{"compound": "ordered In0.25Ga0.5Al0.25P", "space_group": "P-4m2, No. 115", "method": "PET-OMAD-S (machine-learned potential)", "volume [Å³/atom]": 21}
{"compound": "wurtzite ZnS", "space_group": "P63mc", "system": "started as wurtzite", "method": "DFT-PBEsol", "volume [Å³/atom]": 19, "experiment": "volume 19.81 Å³/atom (diffraction)"}
{"compound": "alpha-AlF3", "space_group": "R-3c", "system": "at 5 GPa", "method": "DFT-PBEsol", "volume [Å³/atom]": 10, "experiment": "AlF3 (R-3c) at ambient pressure: volume 10.92 Å³/atom (diffraction)"}
{"compound": "cassiterite (tin dioxide)", "system": "-1.5% biaxial strain parallel to (001)", "method": "DFT-PBEsol", "volume [Å³/atom]": 12, "experiment": "unstrained SnO2 (P42/mnm): volume 11.91 Å³/atom (diffraction)"}